Computed values

scandium zirconium nitride Sc5ZrN4 (P63/mmc) / r²SCAN+rVV10 / magnetic moment per atom: 0.0 Bohr magnetons per atom
MgNiIr5CdB2 (P2/m), (1 0 -3) facet, spin polarization neglected / r²SCAN / surface formation energy: 2.1 J/m^2
GeSi3C4 (P63mc) / r²SCAN / crystal density: 3.97 g/cm3 / cohesive energy per atom: 6.17 eV atom⁻¹
YPtAu2 intermetallic (Pmmn), (0 0 1) facet / RPBE (remark: on (001), nearest to Au) / activation barrier Ea for dissociating gaseous CO2 on the surface, calculated with the RPBE functional: 1.69 eV / RPBE transition-state energy for CO2 dissociation: 1.69 eV / DFT-RPBE energy of side-by-side CO2 dissociation products: 1.30 eV
calcium nitride Ca7N10 (C2/m) / r²SCAN / magnetic moment per atom: 0.0 Bohr magnetons per atom
W6TeBr3Cl7 (R32), (01-12) facet / PET-MAD, on structures that it relaxed and DFT didn't (remark: on the second side of (01−12), next to W) / H2 dissociation barrier starting from the gas-phase molecule, with energies and relaxed structures from a machine-learned interatomic potential: 1.20 eV / MLIP activation barrier Ea for dissociation of adsorbed H2 at MLIP-optimized geometries: 1.54 eV / transition-state energy for H2 dissociation (MLIP energies and geometries): 1.20 eV / co-adsorption energy of neighbouring H2 fragments from a machine-learning interatomic potential at its own optimised geometries: 0.94 eV
CuTaO3 (Pnma) / r²SCANh / calculated min. direct gap: 1.82 eV / crystal density: 8.72 g/cm3 / signed distance to the hull of all other phases (positive above): 96 meV atom⁻¹; vs observed: CuTaO3 (R-3c): band gap 2.23 eV (powder, diffuse reflectance)
Co3SbTe3Se2 (P21) / r²SCAN / formation energy: -0.2 eV atom⁻¹
Cu4Al3 (Cmcm), slab: large / r²SCAN / r²SCAN adsorption energy of Cl: -0.97 eV
chromium selenide Cr3Se5 (P2/m) / r²SCAN / bulk modulus: 59 GPa
Sc5Ir4Ga intermetallic (Cmmm), (1 5 1) facet / r²SCAN / E_vac − EF: 4.0 eV
ruthenium gallium germanide Ru3GaGe2 (P212121) / r²SCAN / magnetic moment per atom: 0.0 Bohr magnetons per atom